At the r²SCAN+SOC level, SrPbP (strontium lead phosphide) (space group P4/nmm, No. 129) (under 3 GPa pressure) shows a theoretical VBM–CBM gap of 0.00 eV.
At the optB88-vdW level, SnPb3Te4 (tin lead telluride) (space group Pm-3m, No. 221) shows a theoretical VBM–CBM gap of 0.35 eV.
According to WC, Pt4Pd3In intermetallic (space group I4/mmm, No. 139) (in the unit cell of Pt4Pd3Al) has a theoretical VBM–CBM gap of 0.00 eV.
Experimentally, unstrained Si (4-layer polytype, P63/mmc) has a band gap of 1.2 eV (optical transmission). At the HSE level, lonsdaleite silicon (+1% axial strain in the [0001] direction) shows a theoretical VBM–CBM gap of 1.05 eV.
According to r²SCAN+SOC, SrPdZn2In (space group Imm2) has a theoretical VBM–CBM gap of 0.00 eV.
At the AM05 level, K2TlVSe4 (potassium thallium vanadium selenide) (space group I-42m, No. 121) shows a theoretical VBM–CBM gap of 1.25 eV.
At the HSE level, Pb2SnGeP4 (space group I-4) shows a theoretical VBM–CBM gap of 0.35 eV.
In the lab, unstrained HgCdC4N4S4 (I-4) shows a band gap of 3.27 eV. According to DFT-LDA, HgCdC4N4S4 (space group I-4, No. 82) (+3% [100] uniaxial strain, lateral dimensions fixed) has a theoretical VBM–CBM gap of 2.50 eV.
At the r²SCAN level, TaNb3AsBi3 (space group Pmm2, No. 25) (+1.2% axial strain in the [010] direction) shows a theoretical VBM–CBM gap of 0.00 eV.
According to DFT-LDA, InAl2N3 (indium aluminum nitride) (space group I-4m2, No. 119) has a theoretical VBM–CBM gap of 1.72 eV.
According to AM05, LaTi2Zn intermetallic (space group P4/mmm, No. 123) has a theoretical VBM–CBM gap of 0.00 eV.
At the HSE12 level, ordered Ge0.75Si0.25 (space group R3m, No. 160) shows a theoretical VBM–CBM gap of 1.24 eV.
According to HSE, Sr5ZnO6 (space group C2/m) has a theoretical VBM–CBM gap of 4.24 eV.
At the LAK level, Ca4As2BrI (space group R-3m) (on the lattice of Sr4As2BrI) shows a theoretical VBM–CBM gap of 2.25 eV.
At the HSE level, RbNaMgO2 (rubidium sodium magnesium oxide) (space group C2/c, No. 15) (under 15 GPa pressure) shows a theoretical VBM–CBM gap of 5.39 eV.
According to evGW0@PBEsol, In3BP3Sb (space group Amm2, No. 38) has a theoretical VBM–CBM gap of 0.76 eV.